First-principles data

rhombohedral Mg₄Ag₅In in R3̄m, no. 166, (112̄0) slab; r2SCAN meta-GGA; surface energy σ 0.88 J/m²
orthorhombic TaIrSi in Pnma, no. 62, (111) slab; r2SCAN+rVV10; vacuum work function 4.63 eV
orthorhombic La₈Ir₂₄Ga₁₅As in Cmm2, no. 35, (001) slab; r2SCAN meta-GGA; surface energy σ 1.81 J/m²
orthorhombic LaHo₂Si₄ in Immm, no. 71, (112) slab; r2SCAN meta-GGA; surface energy σ 1.06 J/m²
MgZr2N in R-3m, dilute Pr solute; r2SCAN meta-GGA; enthalpy of solution of Pr 0.62 eV; dissolution energy of praseodymium at saturation 1.42 eV; ΔV per Pr atom 4.1 Å3
rhombohedral Ta₈Ru in R3̄, no. 148; r2SCAN+rVV10; ΔH_f -0.14 eV/atom
monoclinic Y₃SnSe₂ in C2/c, no. 15; HSE06 with spin-orbit coupling; computed band gap 0.00 eV
tetragonal HfMoN in P4/nmm, no. 129; r2SCAN, for its lowest face; E_surf 1.57 J/m²; work function Φ 2.95 eV
LiGa(PO4)F in P-1; r2SCAN meta-GGA; mass density 3.80 g cm⁻³; energy relative to competing phases -5 meV per atom; crystal binding energy relative to isolated atoms 5.04 eV/atom
tetragonal Rb₃YF₆ in I4/mmm, no. 139, (110) slab; r2SCAN meta-GGA (remark: perhaps lowered by a distortion); surface energy σ 0.11 J/m²
trigonal YCrTeO₆ in P3̄1c, no. 163; r2SCAN+U; magnetization M 0.00 μB per atom
hexagonal MgZr₆Sn in P6̄m2, no. 187, pH: 0; a Pourbaix diagram (r2SCAN, with tabulated energies of ions and oxides); aqueous decomposition free energy ΔG_pbx at 0.34 V and pH 0 6.19 eV/atom; dissolved plus gaseous atom fraction on an O- and H-free basis (pH = 0, E = 0.34 V) 12 %; V(O-containing solid products)/V(parent) at pH 0, E = 0.34 V 1.4